With WC, we obtain for MnP-type PtSi (at 6 GPa) an average DOS within approximately ±0.2 eV of the Fermi level of 0.226 states/eV per atom.

Calculations on LaRh5 in P6/mmm (on the lattice of LaCo5) with DFT-LDA yield an average DOS within approximately ±0.2 eV of the Fermi level of 0.910 states/eV per atom.

With DFT (PBEsol), we obtain for InGaO3 in R-3 (remark: doubtful: it includes the strain energy of another functional's geometry) an E_f of -1.8 eV per atom.

Experimentally, ZnTe (zinc blende, F-43m) has a highest zone-centre phonon of 177 cm⁻¹ (single crystal, 300 K, off-resonance Raman). With DFT (PBE), we obtain for ZnTe in P63mc (remark: without LO-TO splitting) an ω_max(Γ) of 200 cm⁻¹.

Experimentally, TiN (Fm-3m) has a volume of 9.49 Å³/atom (diffraction). With WC, we obtain for TiN (titanium nitride) a V/N of 9 Å³/atom.

With DFT-LDA, we obtain for rhombohedral BiCoO3 (bismuth cobalt oxide) in R3c (+1% biaxial strain in the (0001) plane) (remark: doubtful: the average over energy may be far from the value at the Fermi level itself, and can even change the other way) an average DOS within approximately ±0.2 eV of the Fermi level of 0.345 states/eV per atom.

With PBE+D3(BJ), we obtain for WMoS2Se2 in Pm (-1% biaxial strain in the (001) plane) a longest S–X distance (X = first-shell neighbor) of 2.401 Å and a strain along the (001) plane normal of 0.375 %.

Calculations on Y4InN5 in R-3m with r2SCAN meta-GGA yield a directionally averaged hole effective mass (harmonic mean) of 0.473 m_e.

Calculations on tetragonal W2CuAl5 intermetallic in P4/mmm (+0.8% biaxial strain in the (110) plane) with PET-MAD-S 1.6 (machine-learned potential) yield a V/N of 15 Å³/atom.

With DFT (PBE), we obtain for B1 VC (remark: without LO-TO splitting) an ω_max(Γ) of 544 cm⁻¹.

Calculations on tetragonal Ga2Al3As5 (gallium aluminum arsenide) in I-4m2 (-1.6% biaxial strain in the (001) plane) with r²SCAN+D3(BJ) yield a directionally averaged hole effective mass (harmonic mean) of 0.222 m_e, an elastic strain energy of 4.566 meV atom⁻¹ and a mean biaxial stress (tension positive) of -2.170 GPa.

Calculations on Pb2AlNbO6 in P4/mmm with DFT (PBE) yield a D_calc of 8.355 g/cc, a mean distance to the closest neighbouring atom of 2.107 Å, a lattice parameter along the a axis of 3.984 Å, a unit-cell parameter c of 7.891 Å and a mean bond length between the Pb site and its 12 nearest neighbours of 2.815 Å.